Simulation summary

Hf<sub>3</sub>ZrO<sub>8</sub> in #115 by PBE0@PBE → calculated E<sub>g</sub>^dir 7.131 eV
WMoO<sub>6</sub> in #6, uniaxial strain ε = -1.2% along [010] by optB88-vdW → calculated E<sub>g</sub>^dir 2.470 eV
Ga<sub>6</sub>P<sub>5</sub>As in #21 by HSE06@PBE → calculated E<sub>g</sub>^dir 2.173 eV
W<sub>2</sub>MoO<sub>9</sub> in #65, biaxial ε<sub>∥</sub> = -1%, (001) plane by DFT-PBE → calculated E<sub>g</sub>^dir 1.067 eV
Bi<sub>3</sub>SbSe<sub>6</sub>, nanosheet by PBE0@PBE → calculated E<sub>g</sub>^dir 2.127 eV
cubic AlSb by DFT-HSE06 → calculated E<sub>g</sub>^dir 2.317 eV [lab value: smallest direct gap 2.3 eV (zincblende, 0 K, at zone centre)]
YAlN<sub>2</sub> in #156 by DFT (LDA) → calculated E<sub>g</sub>^dir 2.579 eV
Zr<sub>3</sub>TiO<sub>8</sub> in #121, biaxial ε<sub>∥</sub> = +1%, (001) plane by LAK → calculated E<sub>g</sub>^dir 3.990 eV
MgZnO<sub>2</sub> in #160 by GW (G0W0@PBE) → calculated E<sub>g</sub>^dir 3.266 eV [lab value: MgZnO2 (alloy, P63mc): band gap 4.5 eV (film)]
Na<sub>5</sub>Sb<sub>5</sub>P<sub>6</sub>H<sub>2</sub> in #8, strained +4.5% in shear between [100] and [010] by PBEsol+D3(BJ) → calculated E<sub>g</sub>^dir 0.708 eV
TiSiO<sub>4</sub> in #3, uniaxial strain ε = -1.2% along [010] by DFT-HSE06 → calculated E<sub>g</sub>^dir 5.331 eV
Be<sub>3</sub>ZnO<sub>4</sub> in #38, uniaxial strain ε = +1.5% along [010] by HSE06@PBE → calculated E<sub>g</sub>^dir 5.415 eV
cubic Cs2LiSbI6 in Fm-3m, No. 225 by DFT (LDA) → calculated E<sub>g</sub>^dir 2.111 eV
PbTiO<sub>3</sub> in #99 by DFT-HSE06 → calculated E<sub>g</sub>^dir 3.180 eV
BiScO<sub>3</sub> in #161 by GW (G0W0@PBEsol) → calculated E<sub>g</sub>^dir 4.085 eV
Ba<sub>2</sub>SrTi<sub>3</sub>O<sub>9</sub> in #123 by DFT-HSE06 → calculated E<sub>g</sub>^dir 3.331 eV
ZrSSe, sheet, on the lattice of PtSSe by DFT (LDA) → calculated E<sub>g</sub>^dir 1.125 eV
In3GaP4 in P-4m2, +1.6% biaxial strain in the (001) plane, other dimensions held by PBE+D3(BJ)+SOC → calculated E<sub>g</sub>^dir 0.507 eV [lab value: In0.75Ga0.25P (P63mc): band gap 1.6 eV (nanostructure, 10 K, photoluminescence assigned to band-to-band emission)]
NiO2 in R-3m, started as C2/m by DFT (LDA) → calculated E<sub>g</sub>^dir 1.054 eV
Ga<sub>4</sub>Al<sub>4</sub>P<sub>7</sub>As in #156 by PBE+D3(BJ) → calculated E<sub>g</sub>^dir 1.318 eV
γ-Li<sub>2</sub>BeSiO<sub>4</sub>, biaxial ε<sub>∥</sub> = -0.5%, (001) plane by PBE0@PBE → calculated E<sub>g</sub>^dir 8.396 eV
LiCuS in #216, 4 GPa by DFT-HSE06 → calculated E<sub>g</sub>^dir 2.574 eV
HfGeO<sub>4</sub> in #65 by GW (G0W0@PBEsol) → calculated E<sub>g</sub>^dir 3.368 eV
Ga<sub>3</sub>AlP<sub>4</sub> in #38, 1.5 GPa by HSE06@PBE → calculated E<sub>g</sub>^dir 2.258 eV